Simulation summary

[r²SCAN+rVV10] SnSi₂(112̄0) surface [P3m1], 6.2 Å film, hydrogen-capped: ionization potential (IP) = 4.90 eV
[SevenNet-l3i5 (machine-learned potential)] diamond cubic elemental silicon [Fd3̄m]: polycrystalline P-wave velocity = 8.282 km s⁻¹, vt (polycrystal) = 4.591 km s⁻¹, Debye temperature from elastic constants = 557.0 K [observed: longitudinal speed of sound = 9.05 km/s, transverse speed of sound = 5.344 km/s (cubic, 0 K), Debye temperature = 640 K (bulk value)]
[MACE-MPA-0 (machine-learned potential)] Pt4AlGa7 [P-43m]: bulk modulus K = 93 GPa
[GGA-PBE] Cd4Se3S [P-43m], P substituting for S, 1 in 4: energy of substitution = 2.08 eV
[DFT-LDA] Y₄AsPS₃ [P6̄m2]: modulus of rigidity (Hill average) = 33.79 GPa, Hill-averaged Young's modulus = 88.17 GPa, c11 = 126.5 GPa, c12 = 69.23 GPa, c13 = 36.28 GPa, c33 = 141.4 GPa
[MACE-MPA-0 (machine-learned potential)] NiCu₄(100) surface [C2/m], 10.7 Å film: surface formation energy = 1.64 J m-2
[r²SCAN] post-perovskite calcium iridate, neutral O vacancy (5-fold site), 30-atom cell (remark: doubtful): total magnetic moment per cell = 2.353 μ_B, maximum local spin moment = 0.456 μ_B
[r²SCAN+D3(BJ)-ATM+SOC] HfTa2Si6 [C222], neutral N interstitial, 36-atom cell: electronic density of states near the Fermi level (within about 0.4 eV) = 0.255 states/eV per atom
[PW91] SnGe2SeTe2 [P3m1] (remark: doubtful: it includes the strain energy of another functional's geometry): E_f = -0.20 eV/atom
[r²SCAN] GeSiN₂O [P1], neutral Si antisite on the Ge site, 30-atom cell: average outward movement of the atoms coordinating the defect site = -0.100 angstrom, maximum host-atom displacement = 0.182 angstrom
[GGA-PBE] NbWSe₂Te₂ [P3m1], substitutional I impurity at the Te site (site 1 of 4), 1 in 12 (remark: doubtful: the average over energy may be far from the value at the Fermi level itself, and can even change the other way): electronic density of states near the Fermi level (within about 0.4 eV) = 0.473 states/eV per atom
[PET-MAD-S 1.6 (machine-learned potential)] WGeSi [Cmmm], (010) surface, 12.1 Å film: surface formation energy = 1.61 J m-2
[GGA-PBEsol] LaB₁₂Pb [P4/mmm]: electronic density of states near the Fermi level (within about 0.4 eV) = 0.096 states/eV per atom
[PET-OMat-S (machine-learned potential)] HfTiN₂(101̄0) surface [P3̄m1], 7.9 Å film: surface formation energy = 1.54 J m-2
[DFT-LDA] hafnium(IV) silicate (HfSiO₄) [I4₁/amd], neutral Si antisite on the Hf site, 36-atom cell: calculated maximum gap around the Fermi energy = 3.002 eV, calculated occupied-unoccupied gap = 3.002 eV [observed: undoped HfSiO4 (amorphous): band gap = 6.0 eV]
[HSE06@PBE] Mg₂ZnO₃ [P1̄], neutral O vacancy (site 2 of 4), 24-atom cell: calculated maximum gap around the Fermi energy = 2.757 eV, calculated occupied-unoccupied gap = 2.757 eV
[GGA-PBEsol] GeSiO₄ [I4₁md]: lattice constant a = 6.102 angstrom, cell parameter along the c axis = 5.570 angstrom, density = 5.275 g/cm³, average nearest-neighbor distance ⟨dNN⟩ = 1.789 angstrom, separation of the closest pair of atoms = 1.765 angstrom
[GGA-PBEsol] face-centered cubic palladium(111) surface, 11.2 Å film: work function = 5.37 eV [observed: work function = 5.55 eV ((111) face)]
[GGA-PBEsol] MnCoAl₂, (110)-cut slab, about 8 Å thick, with Sn for the outermost Al: electronic density of states near the Fermi level (within about 0.2 eV) = 0.726 states/eV per atom, electron spin polarization in an energy window around EF = 4.11 %, maximum local spin moment = 2.392 μ_B
[GGA-PBE] Ta5NbC6 [P2/m], Mo substituting for Ta (site 3 of 3), 1 in 10: electronic density of states near the Fermi level (within about 0.4 eV) = 0.330 states/eV per atom
[PET-MAD-S 1.6 (machine-learned potential)] Cd4Hg2SeSTe4 [C2]: modulus of rigidity (Hill average) = 12.97 GPa, Hill-averaged Young's modulus = 35.26 GPa, maximum phonon frequency at Γ (simulation cell) = 235.4 1/cm, energy of mixing ΔE_mix (reference states: Cd₂HgSTe₂ and Cd₂HgSeTe₂, both in space group Imm2) = -0.119 meV per atom, polycrystalline Poisson's ratio ν (Hill average) = 0.359, polycrystalline P-wave velocity = 3.071 km s⁻¹
[GGA-PBEsol] TaNbAl₆(010) surface [C2/m], 7.7 Å film: average nearest-neighbor distance ⟨dNN⟩ = 2.686 angstrom, distance between the top and bottom atomic planes of the slab = 5.780 angstrom, separation of the closest pair of atoms = 2.654 angstrom
[GGA-PBEsol] W₂MoReSeS₇, 2D form: maximum local spin moment = 0.318 μ_B
[SevenNet-l3i5 (machine-learned potential)] Sn₂GeSiO₈ [C2], neutral O vacancy (site 1 of 4), 24-atom cell, from the pure elements: formation enthalpy = 3.55 eV
[GGA-PBE] NbTiGe₂(010) surface [Cmmm], 4.8 Å film: average nearest-neighbor distance ⟨dNN⟩ = 2.635 angstrom, distance between the top and bottom atomic planes of the slab = 2.384 angstrom, separation of the closest pair of atoms = 2.621 angstrom
[MACE-MPA-0 (machine-learned potential)] Co₂GeSi(100) surface [P2₁], 13.6 Å film: surface formation energy = 1.42 J m-2
[DFT-LDA] tungsten(IV) sulfide (WS₂) [P6₃/mmc], 2D form, 3 layers: electron affinity = 4.31 eV [observed: WS2 (R3m): electron affinity = 3.62 eV (film, 1 layer, inverse photoemission with UPS)]
[GGA-PBE] Zr₃Ru₃VSi₂(101̄0) surface [P6̄2m], 22.9 Å film: electronic density of states near the Fermi level (within about 0.2 eV) = 0.762 states/eV per atom
[GGA-PBEsol] ThSi2-type barium digermanide: electronic density of states near the Fermi level (within about 0.4 eV) = 0.373 states/eV per atom
[DFT-LDA] quartz (silicon(IV) oxide) [P3₁21], substitutional F impurity at the O site, 1 in 18 (remark: doubtful: it includes the strain energy of another functional's geometry): energy of substitution = 3.22 eV
[SevenNet-l3i5+D3(BJ) (machine-learned potential)] InGaAl2O6 [R3]: modulus of rigidity (Hill average) = 96.99 GPa, Hill-averaged Young's modulus = 251.1 GPa, maximum phonon frequency at Γ (simulation cell) = 689.5 1/cm, energy of mixing ΔE_mix (reference states: InAlO₃ and GaAlO₃, both in space group R32) = 5.187 meV per atom, polycrystalline Poisson's ratio ν (Hill average) = 0.294, polycrystalline P-wave velocity = 7.710 km s⁻¹
[r²SCANh] α-trisilicon tetranitride [P31c], substitutional Ga impurity at the Si site (site 2 of 2), 1 in 12: calculated maximum gap around the Fermi energy = 5.160 eV, calculated occupied-unoccupied gap = 0.000 eV [observed: undoped Si3N4 (P31c): optical gap = 5.6 eV (powder, diffuse reflectance edge)]